Computed values

At the PET-OMat-S (machine-learned potential) level, Rh<sub>3</sub>CuAl<sub>4</sub> (Pmmm) shows an average volume per atom of 13 A^3/atom.
At the rVV10 level, C<sub>6</sub>H<sub>10</sub>Se<sub>6</sub> (C2) (pressurized to 6 GPa) shows an average volume per atom of 11 A^3/atom.
At the rVV10 level, Ni<sub>2</sub>Te (Cmcm) shows an average volume per atom of 18 A^3/atom.
At the r²SCAN level, YVO4 (I41/amd) (+1% biaxial strain in the (100) plane) shows an average volume per atom of 14 A^3/atom. In experiments on unstrained YVO4 (I41/amd), the volume is 13.28 Å³/atom (diffraction).
At the PET-OMat-S (machine-learned potential) level, CuAuIn (Imma) shows an average volume per atom of 20 A^3/atom.
According to r²SCAN, HfTaC<sub>2</sub> (R-3m) has an average volume per atom of 12 A^3/atom.
According to r2SCAN+D4, moschelite (HgI) (I4/mmm) (at 0.5 GPa) has an average volume per atom of 35 A^3/atom. When HgI (I4/mmm) at ambient pressure is measured, the volume is 34.92 Å³/atom (150 K, diffraction).
According to GGA-PBEsol, PbBeZn<sub>2</sub>Se<sub>4</sub> (P3m1) has an average volume per atom of 24 A^3/atom.
At the MACE-MPA-0 (machine-learned potential) level, HgZn4SeTe4 (Cm) shows an average volume per atom of 30 A^3/atom.
According to r²SCAN, Sr3Cr2S8 (R-3m) has an average volume per atom of 24 A^3/atom.
According to HSE, Pb<sub>5</sub>S<sub>2</sub>Se<sub>2</sub>Te (C2/m) (-0.75% uniaxial strain parallel to [010]) has an average volume per atom of 29 A^3/atom.
At the MACE-MPA-0 (machine-learned potential) level, CrRu<sub>2</sub>MoN<sub>4</sub> (P3m1) shows an average volume per atom of 10 A^3/atom.